Simulation summary

Experiment gives F2Pb (Fm-3m) a band gap of 5.0 eV (CaF2 type, approximate). HSE06 predicts that fluorite-type F2Pb has a computed minimum direct band gap of 5.898 eV.
Experimentally, RbI (Fm-3m) has a band gap of 6.1 eV (rocksalt). HSE06@PBE predicts that B1 RbI has a computed minimum direct band gap of 4.835 eV.
HSE06@PBE gives LiInO2 (I41/amd) (+2% biaxial strain in the (001) plane) a computed minimum direct band gap of 3.953 eV.
HSE06@PBE predicts that AlYN2 (P3m1) (+2% biaxial strain in the (0001) plane) has a computed minimum direct band gap of 3.185 eV.
Experimentally, BN (hexagonal (h-BN), P63/mmc) has a smallest direct gap of 6.4 eV (film, 300 K, photocurrent spectroscopy). PBE0@PBE gives BN (P-6m2) (-3% biaxial strain in the (0001) plane) a computed minimum direct band gap of 6.780 eV.
LAK gives Mg2CaAs2 (P-3m1) (at 4 GPa) a computed minimum direct band gap of 3.021 eV.
Experimentally, unstrained ZnS (2H, P63mc) has a band gap of 3.91 eV (2 K, gap at Gamma). GLLB-SC gives wurtzite ZnS (P63mc) (+3% biaxial strain in the (0001) plane) a computed minimum direct band gap of 3.551 eV.
r²SCAN0 gives 2H delafossite CoAgO2 a computed minimum direct band gap of 4.953 eV.
When unstrained CdS (sphalerite, F-43m) is measured, the band gap is 2.42 eV (298 K). GLLB-SC gives zinc blende CdS (-1.5% biaxial strain in the (111) plane) a computed minimum direct band gap of 2.334 eV.
PBEsol predicts that Al2PSb (P3m1) (at 2 GPa) has a computed minimum direct band gap of 0.289 eV.
Experiment gives SrSe (NaCl type, Fm-3m) at ambient pressure a smallest direct gap of 4.47 eV (single crystal, 2 K, direct gap at X point). PBE+D3(BJ) predicts that NaCl-type SrSe (at 2 GPa) has a computed minimum direct band gap of 2.658 eV.
When MgTe (F-43m) is measured, the band gap is 3.4 eV (zincblende, direct, low temperature). GW (G0W0@PBEsol) predicts that MgTe (F-43m) has a computed minimum direct band gap of 3.664 eV.